DFT results

Crystal & Space group & Case & Method & Remark & Result & expt. \\
\hline
TiN & Fm-3m, cubic & with the lattice vectors of ZrN & revTPSS & - & DOS near E_F (about ±0.2 eV) 0.588 states/eV per atom; mean Fermi velocity ⟨v_F⟩ 5.469 10⁵ m/s & - \\
La2Fe2AlSn & Pnma, orthorhombic & - & PBE & - & volume 22 A^3/atom & - \\
SiGe & Pmma & -3% biaxial strain in the (010) plane & GFN1-xTB (tight binding) & - & minimum optical phonon frequency ω_min at the Γ point (imaginary modes negative) 76.18 cm^-1 & - \\
ordered Sc0.5Ga0.5N & R-3m, rhombohedral & - & vdW-DF-cx & - & formation energy from the elements -1.4 eV per atom & - \\
β-quartz SiO2 & - & - & r²SCAN & - & calculated minimum vertical band gap 6.335 eV & SiO2 (P42/mnm): optical gap 8.75 eV (single crystal, 290 K, optical absorption threshold) \\
ordered NiGe0.25Si0.75 & Pm, monoclinic & applied [100]–[001] shear of +2.25% & r²SCAN & - & DOS near E_F (about ±0.2 eV) 0.283 states/eV per atom & - \\
BaCrSb2 & I4/mmm & -1.6% uniaxial strain along [001] & PBEsol & - & DOS near E_F (about ±0.2 eV) 0.774 states/eV per atom; maximum atom-resolved spin moment 3.096 μ_B; strain energy per atom 0.864 meV/atom; uniaxial stress (+ tensile, − compressive) -0.537 GPa & - \\
cubic perovskite AlBiO3 & Pm-3m & - & r²SCAN & - & a 3.757 Å; D_calc 8.890 g/cc; nearest-neighbor distance averaged over all atoms 2.034 Å & AlBiO3 (perovskite, R3c): density 8.201 g/cm³ (from unit-cell volume) \\
BaCaSn2O6 & P4/mmm, tetragonal & - & MACE-MPA-0+D3(BJ) (machine-learned potential) & without LO-TO splitting & highest optical phonon frequency at Γ 774 cm^-1 & - \\
Hg2Zn2S3Se & P3m1, trigonal & - & LDA & doubtful: it includes the strain energy of another functional's geometry & formation energy from the elements -0.5 eV per atom & - \\
SnGeSi2O8 & Immm, orthorhombic & +1% uniaxial deformation along [100] & PBE0@PBE & - & calculated E_gap 5.2 eV & - \\
ordered W0.375Mo0.625N & P-3m1, trigonal & -1% uniaxial deformation along [1-100] & r²SCAN & - & DOS near E_F (about ±0.4 eV) 0.350 states/eV per atom; strain energy per atom 1.823 meV/atom; uniaxial stress (+ tensile, − compressive) -5.603 GPa & - \\
InBPAs & Pm & - & MACE-MPA-0 (machine-learned potential) & - & elastic-constant Debye temperature T_D 266.3 K & - \\
ScInAlN3 & Imm2 & -0.5% uniaxial strain along [100] & PBE & - & volume 11 A^3/atom & - \\
ScNi2 & Fd-3m & - & PET-MAD-S 1.6 (machine-learned potential) & - & minimum optical phonon frequency ω_min at the Γ point (imaginary modes negative) 122.4 cm^-1 & - \\
ordered Ga0.5Al0.5Sb & Cm, monoclinic & - & PBE & - & average electron effective mass 0.09 m0 & - \\